Computed values

Calculations on BaEuAuAs in F4̄3m with PBE yield a formation energy per atom of -0.95 eV atom⁻¹.

Calculations on CsIr2BiSb in I4mm with r2SCAN yield a mean atomic volume of 28.7 A^3/atom.

With r2SCAN, we obtain for Y₂Fe₁₅Al₂ in R3̄m a mean atomic volume of 14.0 A^3/atom.

Calculations on Tl2CO3·H2O in P1 with r2SCAN yield a magnetic moment per atom of 0.00 μB/atom.

Calculations on BaCu₂Sn₂ in P4/nmm with r2SCAN yield a theoretical electronic band gap of 0.00 eV.

With HSEsol, we obtain for Au20Te3S7 in P1 a magnetic moment per atom of 0.00 μB/atom.

With HSE06, we obtain for Sr₂AlOsO₆ in Fm3̄m a formation energy per atom of -2.43 eV atom⁻¹.

With r2SCAN, we obtain for VMn₃ in Fm3̄m a formation energy per atom of -0.09 eV atom⁻¹.

With r²SCAN+rVV10, we obtain for InGeTe₃ in R3̄ a shear modulus G of 15 GPa and an elastic modulus of 38 GPa.

Calculations on Na₂MnTeO₆ in P3̄1c with r²SCAN+rVV10 yield a magnetic moment per atom of 0.00 μB/atom.

Calculations on Rb₂Te₂ in I4/mmm with HSE06 yield a theoretical minimum direct band gap of 1.61 eV.

With r²SCAN+U, we obtain for Bi2Fe4O9 in Pbam a bulk modulus K of 90 GPa. Experimentally, it has a bulk modulus of 74 GPa (X-ray diffraction in a diamond anvil cell).

With diffusion Monte Carlo on cohesion (with LDA's fixed nodes, against r²SCAN), we obtain for monoclinic KClO₃ a change in cohesive energy on going from DFT to diffusion QMC of -0.18 eV atom⁻¹.

Calculations on Ca₂CoNiSi₆ in P4mm with r2SCAN yield a mean atomic volume of 15.8 A^3/atom.

With r²SCAN with independent particles and HSE06's gap, we obtain for LuYTaVO₈ in I4̄ (gap: HSE06, wavelength: 589, thickness: 500) an ε∞ (IPA) of 4.45.

With HSE06, on r²SCAN's cells, we obtain for rhombohedral NaN₃ a pressure coefficient of the HSE06 band gap of -44.0 meV per GPa and a dE_g/d(ln V) (HSE06) of 1.13 eV.

Calculations on FeVO(PO₄) in P1̄ with r²SCAN+U yield a formation energy per atom of -2.31 eV atom⁻¹.

With r2SCAN, we obtain for PbRuO3 in Imma a largest local moment of 1.09 μB, a saturation magnetic polarisation Js of 0.37 T, an absolute value of the spin polarization at EF of 83 % and an energy by which FM order is favored over the best competing order of 17 meV per magnetic atom.

Calculations on CsFeSe2 in Ima2 with r2SCAN yield a maximum altermagnetic spin splitting of 0.47 eV, an avg. altermagnetic splitting ΔE_avg of 0.066 eV and an altermagnetic (AM) stabilisation energy ΔE = min(E_non-AM) − min(EAM) of 85.6 meV per magnetic atom.

Calculations on AgRuF4 in P21/c with r²SCAN+rVV10 yield a calculated density of 6.07 g cm⁻³, a ΔE vs. competing phases of 19 meV atom⁻¹ and a cohesive energy (E_coh) of 3.88 eV atom⁻¹.

Calculations on Mn₂PtS₃Cl₂ in P3̄m1 with r²SCAN+rVV10 yield a mean atomic volume of 19.9 A^3/atom.

Calculations on BiF3 in P-3m1 with r2SCAN yield a mean atomic volume of 16.5 A^3/atom. In experiments on BiF3 (Fm-3m), the volume is 12.09 Å³/atom (295 K, diffraction).

Calculations on Y₃Cu₂Zn₂P₅ in R3̄m with r2SCAN yield a formation energy per atom of -1.06 eV atom⁻¹.

Calculations on cubic perovskite BaMoO₃ in Pm3̄m with r2SCAN yield a calculated density of 7.01 g cm⁻³, a ΔE vs. competing phases of -24 meV atom⁻¹, a cohesive energy (E_coh) of 5.88 eV atom⁻¹ and a density of states at the Fermi level of 0.31 per eV per atom. Experiment gives BaMoO3 (Pm-3m) a density of 7.08 g/cm³ (cubic perovskite, theoretical density).

With r²SCAN+rVV10, we obtain for Cs₂LiYF₆ in Fm3̄m a magnetic moment per atom of 0.00 μB/atom.

Calculations on LuMn₂SiC in Cmcm with r2SCAN yield a theoretical electronic band gap of 0.00 eV.

Calculations on RbKInGa₂ in I4/mmm with r2SCAN yield a mean atomic volume of 31.4 A^3/atom.

With PBE force theorem, mean field, we obtain for BaFe₂Te₄ in I4/m (transition: Néel) a Néel point from molecular-field theory with force-theorem exchange constants of 1402 K.

Calculations on YMnV₂O₆ in Pmc2₁ with r2SCAN (remark: the magnetic order is undecided) yield a magnetic moment per atom of 0.00 μB/atom.

Calculations on MgB₄O₆(OH)₂ in P2 with HSE06+D3 yield a theoretical electronic band gap of 7.93 eV.

Calculations on TlCuMnF₆ in C2/c with r2SCAN yield a formation energy per atom of -2.33 eV atom⁻¹.

Calculations on ScNiPb in Pnma with r2SCAN yield a magnetic moment per atom of 0.00 μB/atom.